Simulation summary

- MgIn₂GeN₄ in Pmn2₁: HSE06 calculated minimum direct band gap 2.10 eV
- Rb₂GeTeO₆ in Imma: HSE06 calculated minimum direct band gap 1.79 eV, calculated band gap with SOC 1.71 eV
- MgSb₄Te₇ in P-3m1: HSE06+D3 calculated minimum direct band gap 0.36 eV, calculated band gap with SOC 0.05 eV, mass per unit volume 6.59 g/cm³, energy relative to competing phases 8 meV atom⁻¹
- Ca₃BN₃ in P4/mmm: r²SCAN calculated minimum direct band gap 0.89 eV
- tetragonal barium molybdate: HSE06 calculated minimum direct band gap 5.56 eV, calculated band gap with SOC 5.55 eV; vs lab value: optical gap = 4.47 eV (scheelite, powder, ball-milled 30 min at 850 rpm, crystallite size 27 nm, UV-Vis absorption), band gap = 4.43 eV (Urbach fit of absorption edge)
- Ag₂CdSnTe₃S in Cm: HSE06 calculated minimum direct band gap 0.66 eV
- SnGeC₂ in I-42d, nonmagnetic calculation: r²SCAN+rVV10 calculated minimum direct band gap 1.58 eV
- Sr₂(O₂)F₂ in C2/m: HSE06 calculated minimum direct band gap 5.46 eV, mass per unit volume 4.35 g/cm³, energy relative to competing phases 19 meV atom⁻¹
- Y2GeI2 in R-3m: HSE06+D3 calculated minimum direct band gap 0.94 eV, calculated band gap with SOC 0.34 eV, mass per unit volume 5.44 g/cm³, energy relative to competing phases -49 meV atom⁻¹
- Bi2(SeO4)(TeO3)2 in C2/c: HSE06 calculated minimum direct band gap 4.97 eV
- SrCaMgTeO₆ in Pc: HSE06 calculated minimum direct band gap 4.91 eV
- Ga₂Se₅ in C2/m: HSE06 calculated minimum direct band gap 2.08 eV
- InGaAsP in R3m: HSE06 calculated minimum direct band gap 0.71 eV, calculated band gap with SOC 0.59 eV
- SrCd₃O₄ in C2/m: HSE06 calculated minimum direct band gap 2.01 eV, mass per unit volume 7.29 g/cm³, energy relative to competing phases 10 meV atom⁻¹
- AuInSe₂ in Fdd2: HSE06 calculated minimum direct band gap 2.32 eV, calculated band gap with SOC 2.00 eV
- MgCdSeS in Pca2₁: HSE06 calculated minimum direct band gap 2.78 eV, mass per unit volume 4.01 g/cm³, energy relative to competing phases 33 meV atom⁻¹